DFT results

PET-MAD-S 1.6 (machine-learned potential) predicts that MoVP₂ (Imm2) has an E_f of -0.81 eV atom⁻¹.
r2SCAN+D4 predicts that Ga₂Se₂S (Cm) has a theoretical band gap of 1.18 eV.
DFT-HSE06 predicts that Zr3VCN (Imm2) has a theoretical band gap of 0.00 eV.
DFT-PBEsol predicts that silicon carbide (SiC) (Imm2) (under an applied pressure of 5 GPa) (remark: without LO-TO splitting) has a top zone-centre optical mode of 946 cm-1. Experiment gives SiC (3C (zinc blende), F-43m) at ambient pressure a highest zone-centre phonon of 797.5 cm⁻¹ (292 K, FTIR reflectance).
SCAN predicts that TaNbAsSb (Pmm2) (remark: doubtful: it includes the strain energy of another functional's geometry) has an E_f of -0.33 eV atom⁻¹.
PET-MAD-S 1.6 (machine-learned potential) gives Sr2Zn3Al5 (P-4m2) an elastic tensor component C44 of 45.70 GPa, a Poisson's ratio (Hill) of 0.235, an isotropic aggregate VP of 5.075 km/s, a speed of sound (shear waves, polycrystal) of 2.986 km/s and a ΘD (elastic) of 357.2 K.
DFT-r2SCAN gives magnesium aluminum oxide spinel (Fd3̄m) ((111) in-plane biaxial strain of -2.4%) a lattice constant a of 7.983 Å, a ρ of 3.719 g cm⁻³, an average nearest-neighbor distance of 1.894 Å, a smallest first-neighbour distance of magnesium of 1.904 Å, a maximum first-shell bond length around magnesium of 1.929 Å and an out-of-plane strain normal to (111) of 1.212 %. When unstrained MgAl2O4 (Fd-3m) is measured, a = 8.09 Å (diffraction) and the density is 3.582 g/cm³ (298 K).
DFT-PBEsol predicts that CuCo₂Nb₃ (P3̄m1) has a theoretical band gap of 0.00 eV.